hafnium(IV) chloride [P2/c, No. 13] by rev-vdW-DF2 (remark: not checked against measurements; has imaginary modes) → formation energy per atom -1.99 eV atom⁻¹; vs experiment: formation enthalpy -237 kcal/mol (298 K)
niobium trialuminide [I4/mmm, No. 139] by DFT-r2SCAN → formation energy per atom -0.48 eV atom⁻¹
ε-zirconium(II) hydride by RPBE//rev-vdW-DF2 (remark: not checked against measurements) → formation energy per atom -0.48 eV atom⁻¹; vs experiment: formation enthalpy -169 kJ/mol, or -0.5839 eV/atom (single crystal, 298 K)
D022 Al3Ta [I4/mmm] by RPA@PBEsol//rev-vdW-DF2 (remark: not checked against measurements) → formation energy per atom -0.35 eV atom⁻¹; vs experiment: formation enthalpy -95.3 kJ/mol (298 K, Knudsen effusion mass spectrometry)
D022 titanium trialuminide by RPBE//rev-vdW-DF2 → formation energy per atom -0.39 eV atom⁻¹; vs experiment: formation enthalpy -145.2 kJ/mol (from fcc Al and alpha-Ti)
fluorite-type platinum dialuminide by optB88-vdW//rev-vdW-DF2 → formation energy per atom -0.96 eV atom⁻¹; vs experiment: formation enthalpy -252 kJ/mol (quoted from the de Boer and Pretorius compilations)
P$_3$Sc$_7$ [P6$_3$mc, No. 186] by optB88-vdW//rev-vdW-DF2 (remark: not checked against measurements) → formation energy per atom (from solid Sc and black phosphorus) -1.01 eV atom⁻¹
WC-type ruthenium monocarbide by rev-vdW-DF2 (remark: not checked against measurements; has imaginary modes) → formation energy per atom 0.58 eV atom⁻¹
Al$_6$Ru [Cmcm, No. 63] by rev-vdW-DF2 (remark: has imaginary modes) → formation energy per atom -0.32 eV atom⁻¹
C15 HfZn$_2$ [Fd$\bar{3}$m, No. 227] by r2SCAN+rVV10//rev-vdW-DF2 (remark: not checked against measurements) → formation energy per atom -0.30 eV atom⁻¹
tetragonal moly disilicide by RPA@PBEsol//rev-vdW-DF2 (remark: not checked against measurements) → formation energy per atom -0.46 eV atom⁻¹; vs experiment: formation enthalpy -31.48 kcal/mol (298 K)
IrI3 [Fddd] by RPBE//rev-vdW-DF2 (remark: not checked against measurements) → formation energy per atom (from solid Ir and I₂ gas) -0.11 eV atom⁻¹
monoclinic MoO2 [P21/c] by r2SCAN+rVV10//rev-vdW-DF2 (remark: not checked against measurements) → formation energy per atom -2.16 eV atom⁻¹; vs experiment: formation enthalpy -588.9 kJ/mol (298 K)
rhodium(III) fluoride [R$\bar{3}$c, No. 167] by r2SCAN+rVV10//rev-vdW-DF2 (remark: not checked against measurements) → formation energy per atom -1.84 eV atom⁻¹; vs experiment: formation enthalpy -143.6 kcal/mol (298 K)
Ni3B [Pnma] by r2SCAN+rVV10//rev-vdW-DF2 (remark: not checked against measurements) → formation energy per atom -0.24 eV atom⁻¹; vs experiment: formation enthalpy -0.23 eV/atom (orthorhombic, 298 K)
D022 vanadium trialuminide by optB88-vdW//rev-vdW-DF2 → formation energy per atom -0.29 eV atom⁻¹; vs experiment: formation enthalpy -111 kJ/mol, or -0.288 eV per atom (at 298 K, by calorimetry)
SiZr$_3$ [P4$_2$/n, No. 86] by r2SCAN+rVV10//rev-vdW-DF2 → formation energy per atom -0.62 eV atom⁻¹; vs experiment: formation enthalpy -52 kcal/mol (single crystal, 298.15 K)
vanadium disilicide [P6$_2$22, No. 180] by r2SCAN+rVV10 on rescaled r2SCAN geometries → formation energy per atom -0.49 eV atom⁻¹; vs experiment: formation enthalpy -112.4 kJ/mol (powder, high-temperature calorimetry)
Pd6P [P21/c] by r2SCAN+rVV10//rev-vdW-DF2 (remark: not checked against measurements; counts from a falsely ferromagnetic state of an element) → formation energy per atom (from solid Pd and black phosphorus) -0.33 eV atom⁻¹
Si$_5$V$_6$ [Ibam, No. 72] by RPBE//rev-vdW-DF2 → formation energy per atom -0.53 eV atom⁻¹; vs experiment: formation enthalpy -557 kJ/mol (give or take 0.021)
CdCl2-type nickelous chloride [R$\bar{3}$m, No. 166] by rev-vdW-DF2 (remark: not checked against measurements; open d shells are described poorly without a U) → formation energy per atom -0.78 eV atom⁻¹; vs experiment: formation enthalpy -305.3 kJ/mol (298 K)
ScZn$_{12}$ [I4/mmm, No. 139] by optB88-vdW//rev-vdW-DF2 (remark: not checked against measurements) → formation energy per atom -0.13 eV atom⁻¹
titanium carbosilicide [P6$_3$/mmc, No. 194] by RPBE on r2SCAN geometries → formation energy per atom (against diamond) -0.86 eV atom⁻¹
tungsten dichloride [Cmce, No. 64] by RPBE//rev-vdW-DF2 (remark: not checked against measurements) → formation energy per atom -0.67 eV atom⁻¹; vs experiment: formation enthalpy -60 kcal/mol (298 K)